* Al3MoO6 [R3, No. 146]: r²SCAN+U density 4.82 g/cm3, decomposition energy (negative if stable) 72 meV per atom
* NaInSnSe4 [I-4, No. 82]: r²SCAN+rVV10 net magnetic moment μ 0.00 μB/atom
* PbFCl-type LaSeF: r²SCAN theoretical minimum direct energy gap 1.65 eV; vs expt.: band gap = 2.2 eV
* Ti2Ge3O10 [P1, No. 1]: r²SCAN atomisation energy per atom 5.68 eV per atom
* H3Br3O2 [P1]: optB86b-vdW density 2.75 g/cm3, decomposition energy (negative if stable) 89 meV per atom
* Pt3Au2Ga6Al4 [R-3m]: r²SCAN decomposition energy (negative if stable) 12 meV per atom, atomisation energy per atom 4.29 eV per atom, DOS(EF) 0.33 per eV per atom
* GaVO4 [C222_1, No. 20]: r²SCAN+U density 2.82 g/cm3
* ZrOs2Si2 [P4/nmm, No. 129]: r²SCAN average volume per atom 15.9 Å3/atom
* beta-Lu2Si2O7: HSE06 net magnetic moment μ 0.00 μB/atom
* Y3Co [Pnma, No. 62]: PBE density 5.21 g/cm3, decomposition energy (negative if stable) -8 meV per atom, atomisation energy per atom 4.54 eV per atom, DOS(EF) 1.25 per eV per atom
* K3TlS2 [Pn-3m, No. 224]: HSE06 theoretical bandgap 1.38 eV
* Bi2GeTeO8 [P-1], gap: HSE06, wavelength: 589, thickness: 500: r²SCAN with independent particles and HSE06's gap, at long wavelengths long-wavelength refractive index (IPA) 2.19, IPA birefringence Δn(0) in the static limit 0.077